First-principles data

| Formula | Symmetry | System | Theory | Remark | Result | experimental value |
|---|---|---|---|---|---|---|
| hexagonal PdInBi | P6_3mc, hexagonal | - | PBEsol | - | near-Fermi-level density of states (DOS, window half-width ≈ 0.2 eV) 0.491 states/eV per atom | - |
| Nb3Ni | Pm-3n | - | r2SCAN | - | lowest optical phonon frequency at Γ (imaginary shown as negative) 119.6 cm^-1 | - |
| monoclinic Cd6S4TeSe | Cm, monoclinic | - | PBEsol+D3(BJ) | doubtful: it includes the strain energy of another functional's geometry | energy of mixing ΔE_mix (reference states: Cd3S2Se and Cd3S2Te, both in space group Cmc21) 2.490 meV atom⁻¹ | - |
| rhombohedral InGa2BAs4 | R3m, rhombohedral | - | r2SCAN | without LO-TO splitting | highest optical phonon frequency at Γ 630 cm^-1 | - |
| rhombohedral CaSc2ZrO6 | R3, rhombohedral | - | HSE06+BSE | - | Eb (lowest direct exciton) 0.909 eV; energy of the first bright exciton 5.298 eV; index of refraction n at a wavelength of 589 nm accounting for electron-hole attraction 2.132 | - |
| tetragonal Pd3CoAg2 | P4/mmm, tetragonal | - | PBEsol | - | near-Fermi-level density of states (DOS, window half-width ≈ 0.4 eV) 0.777 states/eV per atom; spin polarization ratio near the Fermi energy -49.00 %; largest normal-mode wavenumber at the simulation cell's Brillouin-zone center 239.9 cm^-1; largest atomic spin magnetic moment 2.042 μB | - |
| tetragonal RbNaCdS2 | I-4m2, tetragonal | - | rSCAN | - | average volume per atom 26.5 Å3/atom | - |
| langasite-type Ca3Ga3Si2TaO14 | - | - | HSE06+BSE | - | Eb (lowest direct exciton) 1.145 eV; energy of the first bright exciton 4.822 eV; index of refraction n at a wavelength of 589 nm accounting for electron-hole attraction 1.900 | - |
| trigonal KSrRhF6 | P312, trigonal | (11-20) biaxial strain, ε = +0.5% | SevenNet-l3i5 (machine-learned potential) | - | strain energy Es 0.152 meV atom⁻¹; average in-plane normal stress (+ tensile, − compressive) 0.282 GPa | - |
| tetragonal NbPtAl2 | P4/mmm, tetragonal | -1.5% [001] uniaxial strain | LDA | - | near-Fermi-level density of states (DOS, window half-width ≈ 0.2 eV) 0.498 states/eV per atom; avg. Fermi velocity vF 4.134 10⁵ m/s | - |
| monoclinic Sc6Sn2SiTe3 | C2/m, monoclinic | - | HSEsol+SOC | - | average volume per atom 24.0 Å3/atom | - |
| tetragonal scheelite BiVO4 | I41/a | +3% biaxial strain in the (110) plane | optB88-vdW | - | average volume per atom 13.8 Å3/atom | unstrained BiVO4 (Pbcn): volume 13.51 Å³/atom (diffraction) |